DFT results

Ba1 Br5 Sb1 Sr3 [Imm2] (-1.6% (010) biaxial strain) was studied in DSH, where its theoretical band gap equals 2.83 eV.

Al1 Cl4 Hg2 In1 [Cm] was studied in DFT-HSE06, where its theoretical band gap equals 1.20 eV.

Al3 Pt2 [R-3m] was studied in DFT-r2SCAN, where its lowest ω_opt(Γ) (< 0 if imaginary) equals 59.11 cm^-1.

CaPtGeSi2 [I4mm] was studied in optB88-vdW, where its formation energy equals -0.59 eV per atom.

Within HSE06+D3, diphosphorus trisulfide [R-3m] is found to have a density of 2.967 g cm⁻³, a mean nearest-neighbor separation of 2.379 Å, a unit-cell parameter a of 3.399 Å, a lattice constant c of 26.53 Å and an average nearest-neighbor distance at the 6-coordinate P site of 2.428 Å.

Al6 As1 P5 [C222] (+0.8% uniaxial deformation along [010]) was studied in DFT-r2SCAN, where its cell volume per atom equals 20.9 A^3/atom.

Within DFT-PBEsol, Ag1 Br6 Ca2 Li1 [R3] is found to have a cell volume per atom of 27.7 A^3/atom.

K2 S4 Sn1 Sr1 [I-42m] ((001) biaxial strain, ε∥ = -4.5%, ε⊥ = 0) was studied in r²SCAN+D3(BJ), where its lowest ω_opt(Γ) (< 0 if imaginary) equals 82.92 cm^-1, its one-third of the trace of the high-frequency dielectric tensor equals 4.629, its direction-averaged n(0) equals 2.151 and its birefringence Δn (ne − no) equals 0.065.

Cs3F2I [P-3m1] was studied in DFT-HSE06, where its formation energy equals -2.33 eV per atom.

Measurements on unstrained CuInS2 (I-42d) find a volume of 21.22 Å³/atom (diffraction). Within DFT-HSE06, chalcopyrite CuInS2 [I-42d] (+3% biaxial strain in the (001) plane) is found to have a cell volume per atom of 22.0 A^3/atom.

Sc3GaAlN5 [R3m] (-3% uniaxial strain along [0001]) was studied in DFT-r2SCAN, where its cell volume per atom equals 12.8 A^3/atom.

Sr2Mg3O5 [Immm] (+1.6% uniaxial strain along [001]) was studied in DFT-PBEsol, where its strain energy equals 1.876 meV per atom and its axial stress under uniaxial loading (tensile positive) equals 2.881 GPa.

Cd2 Mg1 S2 Se2 Zn1 [Pm] was studied in PET-OMAD-S (machine-learned potential), where its Debye temperature from elastic constants equals 229.2 K.

Within HSE06+D3(BJ), AsSCl [P3m1] (on the lattice of SbSCl) (remark: without LO-TO splitting) is found to have a highest phonon wavenumber at q = 0 (without LO–TO splitting) of 295 cm^-1.

PdNi2Sn4 [R-3m] (at 12 GPa) was studied in HSE12, where its mean density of states in a window of roughly ±0.2 eV centred on EF equals 0.228 states/eV per atom.

Measurements on H2 N1 Na1 (Fddd) find a volume of 11.79 Å³/atom (diffraction). Within DFT-PBEsol, H2 N1 Na1 [P21/m] is found to have a cell volume per atom of 9.4 A^3/atom.

C3 N1 Nb4 [Cmmm] was studied in TM, where its mean density of states in a window of roughly ±0.2 eV centred on EF equals 0.296 states/eV per atom.

P4 Te3 [R-3m] was studied in DFT-HSE06 (remark: doubtful: it relaxed to a cell whose proportions differ from the given one's by over 8%), where its cell volume per atom equals 22.8 A^3/atom.

Within DFT-HSE06, Zn3AsCl2I [Pm] (on the lattice of Zn3PCl2I) is found to have a theoretical band gap of 2.21 eV.

Ag1 Al6 Cu1 Ta4 [C2/m] was studied in DFT-r2SCAN, where its formation energy equals -0.21 eV per atom.

C2 Ga2 Ta1 Ti3 [P3m1] was studied in PET-MAD-S 1.6 (machine-learned potential), where its lowest ω_opt(Γ) (< 0 if imaginary) equals 79.70 cm^-1.

Within PET-MAD-S 1.6 (machine-learned potential), Au3 Ca1 Y2 [P4/mmm] is found to have a cell volume per atom of 23.5 A^3/atom.

Within DFT-r2SCAN, Ba1 C1 Ca1 F2 O3 [P63/mmc] is found to have a cell volume per atom of 13.4 A^3/atom.

Within DFT-PBEsol, perovskite strontium ferrate(IV) (+1.5% uniaxial deformation along [001]) is found to have a cell volume per atom of 10.9 A^3/atom.

TiCo2Pt [P4/mmm] (-0.75% biaxial strain in the (001) plane) was studied in SevenNet-l3i5 (machine-learned potential), where its strain energy equals 1.173 meV per atom and its average of the two in-plane principal stresses (tension taken as positive) equals -1.965 GPa.

When unstrained Sc2S3 (Fddd) is measured, the density is 2.91 g/cm³. scandium(III) sulfide [C2/m] (-2.25% uniaxial deformation along [010]) was studied in DFT-r2SCAN, where its unit-cell parameter a equals 13.88 Å, its lattice parameter b equals 3.636 Å, its lattice constant c equals 8.664 Å, its density equals 2.928 g cm⁻³, its mean nearest-neighbor separation equals 2.509 Å and its min. Sc–1NN distance equals 2.446 Å.

Within PET-OMat-S (machine-learned potential), Y2HfGa5 [I4mm] (remark: without LO-TO splitting) is found to have a highest phonon wavenumber at q = 0 (without LO–TO splitting) of 229 cm^-1.

Within PBEsol+D3, CsLiHgSe2 [I-4m2] is found to have a direction-averaged hole mass mh (harmonic mean) of 0.375 m₀.

Within DFT-r2SCAN, In3GaAsPSb2 [Cm] (-0.5% biaxial strain in the (001) plane) is found to have a largest In–ligand distance in the first coordination shell of 2.834 Å and a strain perpendicular to the (001) plane of 0.417 %.

Cd3Hg3Se2Te2S2 [Cm] was studied in r²SCAN+rVV10, where its formation energy equals -0.43 eV per atom.

Sr2 Y1 [I4/mmm] (fixed Sr2Ca cell) was studied in DFT-HSE06 (remark: doubtful), where its mean density of states in a window of roughly ±0.2 eV centred on EF equals 1.450 states/eV per atom.

Within optPBE-vdW, Ca1 Cu1 In5 [P4/mmm] is found to have a mean density of states in a window of roughly ±0.2 eV centred on EF of 0.443 states/eV per atom.